revPBE gives the (10-10) surface of wurtzite AlAs (space group P63mc) (7.0 Å film) a calculated direct band gap of 1.920 eV. Experimentally, bulk AlAs (F-43m) has a smallest direct gap of 3.0 eV (approximate). LDA gives the (110) surface of zinc-blende InSb (space group F-43m) (11.7 Å film) a calculated direct band gap of 0.411 eV. Experimentally, bulk InSb (cubic, F-43m) has a band gap of 0.18 eV (300 K). HSE06@PBE predicts that Ta2O5 (010) (space group Pmmn) (13.0 Å film) has a calculated direct band gap of 3.813 eV. When bulk Ta2O5 (Amm2) is measured, the band gap is 4.0 eV (powder, diffuse reflectance). HSE06@PBE gives GaAlAsSb (space group Cm) a calculated direct band gap of 0.956 eV. HSE06@PBE gives BiSb3Se2Te4 (space group Pm) a calculated direct band gap of 0.424 eV. HSE06 predicts that ScAl2N3 (10-10) (space group P-3m1) (9.1 Å film) has a calculated direct band gap of 2.369 eV. PBE+D3 predicts that ordered Mg0.8Cd0.2O (010) (space group Immm) (8.7 Å film) has a calculated direct band gap of 2.308 eV. LDA predicts that 3R-MoSSe (space group R3m) has a calculated direct band gap of 1.701 eV. PBE0@PBE gives ordered GeS0.75Se1.25 (100) (space group C2) (5.1 Å film) a calculated direct band gap of 3.209 eV. HSE06@PBE gives Ga3AsP2 (100) (space group Cmc21) (5.8 Å film) a calculated direct band gap of 2.137 eV. HSE06@PBE predicts that NaBiS2 (010) (space group Fdd2) (8.7 Å film) has a calculated direct band gap of 1.325 eV. Measurements on NaBiS2 (alloy, Fm-3m) find a band gap of 1.4 eV (nanostructure, optical absorption). HSE06@PBE predicts that rutile SnO2 (100) (space group P42/mnm) (4.8 Å film) has a calculated direct band gap of 3.429 eV. Measurements on bulk SnO2 (tetragonal, P42/mnm) find a band gap of 3.6 eV. PBEsol gives BaTa2O6 (space group Pbam) a calculated direct band gap of 3.476 eV. As measured, BaTa2O6 (tetragonal, P4/mbm) has a band gap of 3.8 eV. PBE gives o-HfO2 (space group Pca21) a calculated direct band gap of 4.685 eV. Experimentally, HfO2 (phase not stated) has a smallest direct gap of 5.9 eV. HSEsol gives cubic Ag2O (111) (space group Pn-3m) (10.9 Å film) a calculated direct band gap of 1.476 eV. Measurements on bulk Ag2O (Pn-3m) find a band gap of 1.35 eV (approximate). HSE06 predicts that InAlO3 (010) (space group Cc) (12.1 Å film) has a calculated direct band gap of 3.724 eV. LDA predicts that InGaAlSb3 (space group Imm2) has a calculated direct band gap of 0.156 eV. HSE06@PBE predicts that CdAs (space group Pbca) has a calculated direct band gap of 1.004 eV. PBE gives ordered Sc0.5In0.5N (100) (space group C2/m) (6.9 Å film) a calculated direct band gap of 1.907 eV. vdW-DF predicts that a two-dimensional crystal of WS2 (space group P63/mmc) (3 layers) has a calculated direct band gap of 1.673 eV. In experiments on bulk WS2 (P63/mmc), the smallest direct gap is 1.98 eV (300 K, A exciton transition energy, exciton binding not added). HSE06@PBE gives ZnSiN2 (space group P3m1) a calculated direct band gap of 2.251 eV. HSE06 gives a film, in (110) orientation, of SiS2 (about 14 Å thick) a calculated direct band gap of 3.577 eV. PBEsol predicts that Zn4SSeTe2 (11-20) (space group P3m1) (4.1 Å film) has a calculated direct band gap of 2.828 eV. HSE06@PBE gives InGaAlP3 (space group Imm2) a calculated direct band gap of 2.280 eV. HSE06@PBE gives zinc-blende MgSe (110) (6.3 Å film) a calculated direct band gap of 3.670 eV. Measurements on bulk MgSe (zinc blende, F-43m) find a band gap of 4.05 eV (300 K). HSE06@PBE gives In2AlPAs2 (space group Cm) a calculated direct band gap of 1.564 eV. HSE06 gives ThGeO4 (space group I41/a) a calculated direct band gap of 6.117 eV. r²SCAN0+D4 predicts that the (11-20) surface of In2GaAl2P5 (space group R3m) (6.0 Å film) has a calculated direct band gap of 2.134 eV. TPSS gives a film, in (010) orientation, of ZrO2 (about 8 Å thick, with Ti for the outermost Zr) a calculated direct band gap of 2.470 eV. PBE gives ilmenite KSbO3 a calculated direct band gap of 2.849 eV. PBEsol gives a film, in (11-20) orientation, of ordered In0.5Ga0.5Sb (about 9 Å thick) a calculated direct band gap of 1.105 eV. PBE0@PBE predicts that a two-dimensional crystal of ordered Sn0.5Ge0.5S (space group Pmc21) (2 layers) has a calculated direct band gap of 2.395 eV.